Pd at the Pt position in tetragonal CoPtAl2 [P4/mmm] (1 in 8) was studied in DFT (PBE), where its density of states within about 0.4 eV of the Fermi energy equals 0.383 states/eV per atom, its near-E_F spin polarization equals 7.98 %, its total spin moment m_s of the cell equals 6.16 μ_B and its largest on-site spin moment equals 0.813 μ_B.
Within rev-vdW-DF2, TaMoSe2Te2 [P-6m2] is found to have a density of states within about 0.4 eV of the Fermi energy of 0.487 states/eV per atom.
W substituting for Nb in TaNb2CN2 [P-6m2] (1 in 8) was studied in DFT (PBEsol), where its density of states within about 0.4 eV of the Fermi energy equals 0.335 states/eV per atom.
Within optB86b-vdW, In at the Ge position in trigonal LaAl2Ge2 [P-3m1] (1 in 12) is found to have a density of states within about 0.4 eV of the Fermi energy of 0.361 states/eV per atom.
Within r2SCAN+rVV10, Al at the Fe position (next to 2 Co, 4 Ni and 6 Pt) in monoclinic Fe3CoPt5Ni3 [P2/m] (16.7% Al) is found to have a density of states within about 0.4 eV of the Fermi energy of 0.515 states/eV per atom, a near-E_F spin polarization of -43.47 %, a total spin moment m_s of the cell of 28.83 μ_B and a largest on-site spin moment of 3.462 μ_B.
B at the C position (site 3 of 3) in trigonal GeSi8C3 [P3m1] (1 in 9) was studied in GFN1-xTB (tight binding), where its density of states within about 0.4 eV of the Fermi energy equals 0.158 states/eV per atom.
Mn substituting for Ni in CoPdNi [P3m1] (25% Mn) was studied in DFT (PBEsol) (remark: doubtful), where its density of states within about 0.4 eV of the Fermi energy equals 1.145 states/eV per atom, its near-E_F spin polarization equals -50.53 %, its total spin moment m_s of the cell equals 13.49 μ_B and its largest on-site spin moment equals 3.323 μ_B.
Within r2SCAN meta-GGA, rhombohedral GeSi3 [R-3] is found to have a density of states within about 0.4 eV of the Fermi energy of 0.100 states/eV per atom.
orthorhombic Cd3SnS4 [Cmmm] was studied in PBE+D3 (remark: doubtful: the average over energy may be far from the value at the Fermi level itself, and can even change the other way), where its density of states within about 0.4 eV of the Fermi energy equals 0.119 states/eV per atom.
Within r2SCAN meta-GGA, PbSi2Ge3 [P3m1] (under +0.75% of biaxial strain in the (0001) plane ({111} on the underlying cubic axes)) is found to have a density of states within about 0.4 eV of the Fermi energy of 0.121 states/eV per atom.
Within DFT (PBE), orthorhombic titanium monoselenide (TiSe) [Pnma] is found to have a density of states within about 0.4 eV of the Fermi energy of 0.619 states/eV per atom.
Within DFT (PBEsol), triclinic TaVTeSe7 [P1] is found to have a density of states within about 0.4 eV of the Fermi energy of 0.326 states/eV per atom, a near-E_F spin polarization of 4.40 % and a largest on-site spin moment of 0.374 μ_B.
Within DFT (PBE), rhombohedral CoNiO2 [R-3m] is found to have a density of states within about 0.4 eV of the Fermi energy of 0.639 states/eV per atom, a near-E_F spin polarization of -86.90 % and a largest on-site spin moment of 2.378 μ_B.
In experiments on LaMn2Ge2 (I4/mmm), the ordered moment is 3.13 μB (for Mn, roughly, the total of in-plane spiral and ferromagnetic components, at 28 K, by neutron diffraction, on a powder). Within r2SCAN meta-GGA, tetragonal LaMn2Ge2 [I4/mmm] is found to have a density of states within about 0.4 eV of the Fermi energy of 0.746 states/eV per atom, a near-E_F spin polarization of -10.83 % and a largest on-site spin moment of 3.206 μ_B.
Within DFT (PBEsol), hexagonal YGa2 [P6/mmm] is found to have a density of states within about 0.4 eV of the Fermi energy of 0.462 states/eV per atom.
Within rSCAN, C at the N position (site 1 of 3) in orthorhombic Hf3ZrN4 [Pmmm] (25% C) is found to have a density of states within about 0.4 eV of the Fermi energy of 0.269 states/eV per atom.
PtPdNi2Si3Ge [Pm] was studied in DFT-LDA, where its density of states within about 0.4 eV of the Fermi energy equals 0.274 states/eV per atom.
Fe substituting for Pt in A15 Nb3Pt [Pm-3n] (25% Fe) was studied in DFT (PBEsol), where its density of states within about 0.4 eV of the Fermi energy equals 0.934 states/eV per atom, its near-E_F spin polarization equals 5.80 %, its total spin moment m_s of the cell equals 0.600 μ_B and its largest on-site spin moment equals 0.981 μ_B.
trigonal TiOsP [P31m] was studied in DFT (PBEsol), where its density of states within about 0.4 eV of the Fermi energy equals 0.620 states/eV per atom.
Within AM05, orthorhombic W2RuIrO8 [Cmm2] (remark: doubtful) is found to have a density of states within about 0.4 eV of the Fermi energy of 0.361 states/eV per atom.
Within r2SCAN meta-GGA, a neutral Si vacancy defect (next to 4 Co) in tetragonal Co2NiSi6 [I4/mmm] (45-atom cell) is found to have a density of states within about 0.4 eV of the Fermi energy of 0.245 states/eV per atom.
Within r2SCAN+rVV10, a neutral vanadium-on-Sb antisite in cubic V6AlSb [Pm-3] (32-atom cell) is found to have a density of states within about 0.4 eV of the Fermi energy of 1.185 states/eV per atom.
A neutral Y vacancy in AuCu3-type YIn3 [Pm-3m] (32-atom cell) was studied in r2SCAN meta-GGA, where its density of states within about 0.4 eV of the Fermi energy equals 0.435 states/eV per atom.
monoclinic Hf2CN [P2/m] was studied in r2SCAN meta-GGA, where its density of states within about 0.4 eV of the Fermi energy equals 0.215 states/eV per atom.
Within r2SCAN+D3(BJ), rhombohedral SrCu4As2 [R-3m] is found to have a density of states within about 0.4 eV of the Fermi energy of 0.202 states/eV per atom.
Within DFT (PBEsol), a neutral Ti-on-Ta antisite in orthorhombic TiTaSiGe [Pmm2] (32-atom cell) is found to have a density of states within about 0.4 eV of the Fermi energy of 0.532 states/eV per atom.
In experiments on NiFe (alloy, Fm-3m), the ordered moment is 2.6 μB (for Fe, neutron diffuse scattering). L10 NiFe [P4/mmm] was studied in DFT (PBE), where its density of states within about 0.4 eV of the Fermi energy equals 0.721 states/eV per atom, its near-E_F spin polarization equals -38.89 % and its largest on-site spin moment equals 2.644 μ_B.
A neutral Zr-on-Al antisite in ZrAlB4 [Pmmm] (24-atom cell) was studied in DFT (PBE), where its density of states within about 0.4 eV of the Fermi energy equals 0.172 states/eV per atom.
PtTe2 [P-3m1] was studied in DFT (PBE) (remark: doubtful), where its density of states within about 0.4 eV of the Fermi energy equals 0.371 states/eV per atom.
Nb3WO8 [C222] was studied in DFT-LDA, where its density of states within about 0.4 eV of the Fermi energy equals 0.208 states/eV per atom.
A neutral Sn-on-Ge antisite (next to 3 Ge and 1 Sn) in SnGe3 [R3m] (28-atom cell) was studied in PBE+D3(BJ), where its density of states within about 0.4 eV of the Fermi energy equals 0.070 states/eV per atom.
Sc at the Ti position in hexagonal TiMoS4 [P-6m2] (1 in 4) was studied in r2SCAN+rVV10, where its density of states within about 0.4 eV of the Fermi energy equals 0.160 states/eV per atom.